{"formula": "TiMnB4", "sg": "Pbam", "xc": "r2SCAN", "volume per atom [Å³ per atom]": 8.2}
{"formula": "Sc2SiTe5", "sg": "P-1", "xc": "r2SCAN+rVV10", "volume per atom [Å³ per atom]": 30.5}
{"formula": "Cu3HgMnSbO6", "sg": "P1", "xc": "r2SCAN+U", "volume per atom [Å³ per atom]": 13.4}
{"formula": "Ga2Pt", "sg": "P-62m", "xc": "r2SCAN", "volume per atom [Å³ per atom]": 16.1, "measured": "Ga2Pt (Fm-3m): volume 17.21 Å³/atom (diffraction)"}
{"formula": "Li8Mn3O15Si4", "sg": "P2_1", "xc": "r2SCAN+U", "maximum atomic magnetic moment μ_max [Bohr magnetons]": 4.08, "μ_0M_s [T]": 0.00, "energy change from FM to the most stable non-FM ordering [meV per magnetic atom]": -6}
{"formula": "Ni4GeAs", "sg": "Pnma", "case": "(111) surface, no spin", "xc": "r2SCAN", "WF [eV]": 4.83}
{"formula": "Ag2InZn", "sg": "Fm-3m", "xc": "r2SCAN+rVV10", "crystallographic density D_x [g/cm3]": 9.45, "decomposition energy (negative if stable) [meV per atom]": 78, "cohesive energy [eV per atom]": 2.65, "Fermi-level density of states [per eV per atom]": 0.19}
{"formula": "Ca4HfSi4O14·5H2O", "sg": "P1", "xc": "r2SCAN+rVV10", "bulk modulus B [GPa]": 87}
{"formula": "BaO6Re2Sr", "sg": "Fm-3m", "case": "(1 1 0) slab", "xc": "r2SCAN", "remark": "may be polar", "γ_surf [J/m2]": 1.81}
{"formula": "Be3CO", "sg": "R-3", "xc": "r2SCAN", "enthalpy of formation [eV per atom]": -0.89}
{"formula": "Al2AuCr", "sg": "Pm", "xc": "r2SCAN", "net spin moment [μB/atom]": 0.00}
{"formula": "GeO3V", "sg": "R-3", "xc": "r2SCAN+U", "net spin moment [μB/atom]": 0.00}
{"formula": "rubidium beryllium fluoroborate (RbBe2(BO3)F2)", "sg": "R32", "case": "(10-14) slab", "xc": "r2SCAN", "γ_surf [J/m2]": 0.51}
{"formula": "Al7BBe4O16", "sg": "P1", "xc": "r2SCAN", "enthalpy of formation [eV per atom]": -3.14}
{"formula": "Mg2ZrO4", "sg": "C2/c", "xc": "r2SCAN", "net spin moment [μB/atom]": 0.00}
{"formula": "Fe2CuAl3", "sg": "P4/mmm", "xc": "PBEsol", "calculated bandgap energy [eV]": 0.00}
{"formula": "O24Sr8Tc3Ti5", "sg": "Pmmm", "xc": "r2SCAN+U", "enthalpy of formation [eV per atom]": -3.10}
{"formula": "Fe4SiV2Zn", "sg": "P4/mmm", "case": "(2 0 1) slab", "xc": "r2SCAN", "γ_surf [J/m2]": 2.51}
{"formula": "phosphorus oxynitride (PON)", "sg": "P-6", "xc": "r2SCAN", "volume per atom [Å³ per atom]": 15.4}
{"formula": "Al3Li3MnO7", "sg": "R-3m", "xc": "r2SCAN+U", "crystallographic density D_x [g/cm3]": 3.73, "decomposition energy (negative if stable) [meV per atom]": 50}
{"formula": "low clinoenstatite magnesium metasilicate", "xc": "r2SCAN", "crystallographic density D_x [g/cm3]": 3.21, "decomposition energy (negative if stable) [meV per atom]": -7, "cohesive energy [eV per atom]": 6.05, "measured": "density 3.19 g/cm³ (clinoenstatite, theoretical density)"}
{"formula": "Ca2Cu5N3", "sg": "P1", "xc": "r2SCAN", "remark": "the magnetic order is undecided", "maximum atomic magnetic moment μ_max [Bohr magnetons]": 0.27, "μ_0M_s [T]": 0.01, "spin polarization ratio at the Fermi energy (absolute value) [%]": 2}
{"formula": "Mg3O5Ta", "sg": "Cm", "xc": "r2SCAN", "volume per atom [Å³ per atom]": 10.8}
{"formula": "YZnGaO4", "sg": "C2/c", "xc": "r2SCAN", "volume per atom [Å³ per atom]": 12.3}